| compound | symmetry | case | lab value | method | remark | result |
|---|---|---|---|---|---|---|
| (110)-oriented rock-salt titanium monocarbide surface | Fm$\bar{3}$m, No. 225 | t$_{film}$ = 10.7 Å | TiC (Fm-3m): mean surface energy = 1.19 J/m² (face) | PET-OMat-S (machine-learned potential) | - | surface energy 3.35 J/m² |
| tantala (Ta$_2$O$_5$) | Cmmm, No. 65 | - | Ta2O5 (Amm2): band gap = 4.0 eV (powder, diffuse reflectance) | DFT (PBEsol) | - | computed smallest direct gap 2.736 eV |
| Hf$_2$PS$_2$Cl | Pm, No. 6 | freestanding sheet, 2 ML | - | PBE+D3(BJ) | doubtful | electron affinity 5.21 eV |
| MgHgS2 | R3m | - | - | DFT (PBE) | - | lattice constant a 4.146 Å; lattice constant c 20.10 Å |
| AlInGa4Sb6 | Cm | - | - | MACE-MPA-0+D3(BJ) (machine-learned potential) | - | shear modulus (Hill average) 24.01 GPa; Young's modulus (Hill average) 62.64 GPa; highest zone-centre vibration of the computed cell 299.5 cm⁻¹; energy of mixing from InGa2Sb3 and AlGa2Sb3 in the Imm2 structure 2.231 meV/atom |
| Ti$_2$N$_2$S | Cmc2$_1$, No. 36 | - | - | DFT (PBEsol) | - | mean electron mass 0.97 electron masses |
| PtSe$_2$O$_5$ | C2/c, No. 15 | - | - | PW91 | - | mean electron mass 1.68 electron masses |
| (11$\bar{2}$0)-oriented TaSiC$_2$ surface | P6$_3$mc, No. 186 | t$_{film}$ = 6.4 Å | - | DFT (PBE) | - | mean distance to the nearest neighbour 1.894 Å; distance between the film's outermost nuclei 4.954 Å; shortest distance between two atoms 1.806 Å |
| GeC$_3$Si$_{12}$ | Pm, No. 6 | - | - | DFT (PBEsol) | - | energy of formation 0.25 eV per atom |
| titania(B) | - | (001)-oriented surface, t$_{film}$ = 6.3 Å | TiO2 (rutile, P42/mnm): mean surface energy = 2.2 J/m² (calorimetry) | LAK | doubtful: it includes the strain energy of another functional's geometry | surface energy 0.63 J/m² |
| (110)-oriented beta-tin surface | - | t$_{film}$ = 10.3 Å | Sn (white tin, I41/amd): work function = 4.4 eV | DFT (PBE) | - | work function 4.18 eV |
| (11$\bar{2}$0)-oriented PbSnSeTe surface | R3m, No. 160 | t$_{film}$ = 8.8 Å | - | DFT (PBEsol) | - | ionization potential 4.61 eV |
| potassium iodide (KI) | Fm$\bar{3}$m, No. 225 | neutral interstitial oxygen atom, 32-atom supercell, K-rich conditions | - | SevenNet-0 (machine-learned potential) | - | defect formation energy 0.19 eV |
| BaPbCaWO$_6$ | I$\bar{4}$, No. 82 | - | - | DFT (PBE) | - | hole mass (harmonic mean over directions) 1.555 m_e |
| SrCa$_3$Al$_6$O$_{13}$ | R3m, No. 160 | - | - | SevenNet-l3i5 (machine-learned potential) | - | volume 15.6 Å³ per atom |
| ZrOS | P213 | (001) surface, 5.6 Å film | - | DFT-LDA | - | mean distance to the nearest neighbour 2.103 Å; distance between the film's outermost nuclei 4.285 Å; shortest distance between two atoms 1.896 Å |
| delta-gallium(II) selenide | P6$_3$mc, No. 186 | freestanding sheet, 3 ML | GaSe (P63mc): band gap = 3.0 eV (film, 2 layers, 77 K, scanning tunnelling spectroscopy) | HSE06@PBE | - | computed band gap 2.12 eV |
| PtCoO2 | R-3m | - | a = 2.82, c = 17.8 Å (delafossite) | DFT (PBEsol) | - | lattice constant a 2.808 Å; density 11.77 g/cm³; mean distance to the nearest neighbour 1.913 Å; mean distance from Pt to its 2 nearest neighbours 1.990 Å |
| ordered Ta$_{1.5}$Nb$_{1.5}$C$_2$N | Pm, No. 6 | - | - | DFT (r2SCAN) | doubtful: the cell and its end members may not have kept one structure | energy of mixing from TaNbN2 and TaNbC2 in the Pm structure -18.04 meV/atom |
| HfZr2CN2 | P-3m1 | P substituting for C, 1 in 4 | - | PET-MAD-S 1.6 (machine-learned potential) | - | substitution energy 1.17 eV |
| (10$\bar{1}$0)-oriented Mo$_2$Ni$_3$P surface | P6$_3$/mmc, No. 194 | t$_{film}$ = 4.1 Å | - | DFT-LDA | - | density of states within about 0.2 eV of the Fermi level 1.238 states/eV per atom |
| ordered MgSn$_{0.5}$Ge$_{0.5}$O$_3$ | R3, No. 146 | - | - | rigid-ion Morse (force field) | - | volume 10.5 Å³ per atom |
| GST124 (GeSb$_2$Te$_4$) | R$\bar{3}$m, No. 166 | (10$\bar{1}$1)-oriented surface, t$_{film}$ = 3.7 Å | - | DFT (PBEsol) | - | mean distance to the nearest neighbour 2.880 Å; distance between the film's outermost nuclei 3.943 Å; shortest distance between two atoms 2.834 Å |
| ZrSi$_2$O$_6$ | C222, No. 21 | - | - | DFT (PBE) | - | mean electron mass 0.65 electron masses |
| Au | Fm-3m | (111) surface, 21.2 Å film | - | WC | - | density of states within about 0.2 eV of the Fermi level 0.300 states/eV per atom |
| ordered ZnSn$_{0.5}$Ge$_{0.5}$N$_2$ | Pc, No. 7 | - | - | DFT (PBEsol) | - | volume 12.3 Å³ per atom |
| cubic Al4 Bi1 La3 O12 | Im3̄m | - | - | MACE-MPA-0 (machine-learned potential) | - | energy of formation -3.13 eV per atom |
| ScAlO3 perovskite | Pnma | (001) surface, 7.4 Å film | - | DFT (PBEsol) | - | mean distance to the nearest neighbour 1.911 Å; distance between the film's outermost nuclei 6.594 Å; shortest distance between two atoms 1.837 Å |
| CaMgH$_4$ | P2$_1$/m, No. 11 | - | - | DFT (PBE) | - | mean electron mass 0.79 electron masses |
| Ti5SiN8 | I-4 | neutral Ti vacancy (site 1 of 2), 28-atom cell | - | DFT (PBE) | doubtful: the moment doesn't fit the electron count, so bands are partly filled on this k-mesh | net spin moment of the cell 3.452 μB; largest spin moment on one atom 0.240 μB |
| SnGeSiN4 | I212121 | Al substituting for Sn, 1 in 4 | - | DFT (PBEsol) | - | net spin moment of the cell 0.999 μB; largest spin moment on one atom 0.069 μB |
| Pd | Fm-3m | neutral H interstitial, 27-atom cell, from the pure elements | - | DFT (r2SCAN) | doubtful: it includes the strain energy of another functional's geometry | defect formation energy 0.01 eV |